First-principles data

When Sc2NiGe [Pnma] is calculated with PBE, the net moment is 0.00 μB per atom. We ran r2SCAN on BC₅La [I4₁md] and found that its shear modulus is 112 GPa and its Young's modulus is 286 GPa. We ran r²SCAN+rVV10 on FrI₃Pb [Cmcm] and found that its volume is 45.8 Å³ per atom. When LaPtH5 [Amm2] is calculated with r2SCAN, the energy of formation is -0.49 eV per atom. We ran r2SCAN on CoNiSi [Pnma] and found that its shear modulus is 106.4 GPa and its Young's modulus is 276 GPa. When AlPO4 [Imm2] is calculated with PBE, the volume is 20.3 Å³ per atom. In experiments on AlPO4 (P3121), the volume is 12.89 Å³/atom (diffraction). We ran r2SCAN on IrLa₂NaO₆ [P2₁/c] and found that its density is 7.31 g/cm³, its energy above competing phases is -25 meV/atom and its cohesive energy is 5.82 eV/atom. We ran r²SCAN+U on Cr₄FeMgO₈ [F-43m] and found that its theoretical least direct gap is 2.07 eV. We ran PBE on BCU₂ [C2/m] and found that its net moment is 0.00 μB per atom. When AuLuSe₂ [P2₁/c] is calculated with r²SCAN+rVV10, the energy of formation is -1.24 eV per atom. When AlCa₂F₇ [Cc] is calculated with PBE, the density is 3.09 g/cm³, the energy above competing phases is 51 meV/atom and the cohesive energy is 5.26 eV/atom. When Ba₂GaO₆Ta [Fm-3m] is calculated with r2SCAN, the density is 7.88 g/cm³, the energy above competing phases is -13 meV/atom and the cohesive energy is 6.20 eV/atom. When thorium nitride iodide (ThNI) [P4/nmm] is calculated with r²SCAN+rVV10, the density is 7.92 g/cm³, the energy above competing phases is -370 meV/atom and the cohesive energy is 6.26 eV/atom. We ran r²SCAN+rVV10 on BrCl₃Pb₂ [Pmn2₁] and found that its volume is 26.5 Å³ per atom. We ran r2SCAN on Be₃NiZr₂ [P6/mmm] and found that its net moment is 0.00 μB per atom. We ran r²SCAN+D4 on IrPTe [P2₁3] and found that its energy of formation is -0.60 eV per atom. We ran HSE06 on strontium germanate (SrGeO₃) [Cmcm] and found that its volume is 15.7 Å³ per atom. Experiment gives SrGeO3 (C2/c) a volume of 15.91 Å³/atom (293 K, diffraction). We ran r²SCAN+rVV10 on CuNiS₆ [Pnn2] and found that its volume is 16.9 Å³ per atom. We ran HSE06 on AuGaSe₄Tl₂ [I4/mcm] and found that its theoretical least direct gap is 0.96 eV. When Br₈O₂Tl₇V₂ [Immm] is calculated with r²SCAN+U+rVV10, the largest atomic moment is 1.82 μB, the magnetisation is 0.00 T, the size of the spin polarisation at Fermi level is 0.0 % and the lead of parallel spins over the best other order is -51 meV per magnetic atom. We ran r²SCAN+rVV10 on BOF [P3m1] and found that its energy of formation is -2.65 eV per atom. Experiment gives B3O3F3 (phase not stated) a formation enthalpy of -2454 kJ/mol (298.15 K, solution calorimetry). When thallium(III) chloride (TlCl₃) [R-3c] is calculated with r2SCAN, the volume is 26.6 Å³ per atom. When AgLuO₂ [P6₃/mmc] is calculated with HSE06, the theoretical least direct gap is 3.98 eV and the density is 8.26 g/cm³. We ran r2SCAN on KCo2Se2 [I4/mmm] and found that its energy of formation is -0.60 eV per atom.